Ge₂CO₆ (C222, No. 21) by PBE (remark: doubtful) -> hole conductivity effective mass (directional harmonic mean) 3.432 mₑ
antiperovskite Co₄N, +2.25% shear strain between [001] and [110] by PBEsol -> DOS near E_F (about ±0.2 eV) 1.372 states/eV per atom, spin polarization P close to the Fermi level -80.65 %, largest atomic spin magnetic moment 1.926 Bohr magnetons; vs lab value: Co4N (Pm-3m): ordered moment = 1.48 μB (film, for Co, 300 K, XMCD)
rhombohedral GeTe by PBE (remark: without LO-TO splitting) -> maximum zone-center phonon frequency (no LO-TO splitting) 135 cm^-1; vs lab value: highest zone-centre phonon = 122 cm⁻¹ (rhombohedral, A1 mode, Raman)
cubic ZnS, +0.8% uniaxial strain along [001] by Stillinger-Weber (force field) -> lowest zone-center optical phonon frequency (negative if imaginary) 471.8 cm^-1